{"compound": "PbTiO3", "space_group": "Imma", "method": "r2SCAN", "remark": "doubtful", "electron effective mass [m_e]": 0.73}
{"compound": "Rb₃FeV₂O₈", "space_group": "P3̄m1", "method": "PBE+U", "lattice constant a [Å]": 5.824, "lattice constant c [Å]": 7.939}
{"compound": "NbTaCSi", "space_group": "Pmm2", "method": "MACE-MPA-0 (machine-learned potential)", "volume [Å³/atom]": 14.5}
{"compound": "Yb2RbTlS2Se2", "space_group": "R3m", "system": "-3.6% biaxial strain in the (0001) plane", "method": "PET-OMat-S (machine-learned potential)", "energy relative to the unstrained cell [meV/atom]": 20.87, "mean in-plane stress, positive in tension [GPa]": -3.530}
{"compound": "CsNaPdI₂Br₄", "space_group": "I4̄m2", "system": "under 3 GPa pressure", "method": "r2SCAN", "change in volume [%]": -12.05}
{"compound": "Cu2GeSe3", "space_group": "Cc", "method": "PBEsol", "energy relative to the Imm2 order [meV/atom]": 1.560}
{"compound": "ThCr2Si2-type YIr₂Si₂", "method": "LDA", "volume [Å³/atom]": 15.8, "observed": "YIr2Si2 (P4/nmm): volume = 16.12 Å³/atom (293 K, diffraction)"}
{"compound": "GaAlP2", "space_group": "P3m1", "method": "PBEsol", "lowest optical phonon at the zone centre (negative if imaginary) [cm⁻¹]": 86.83}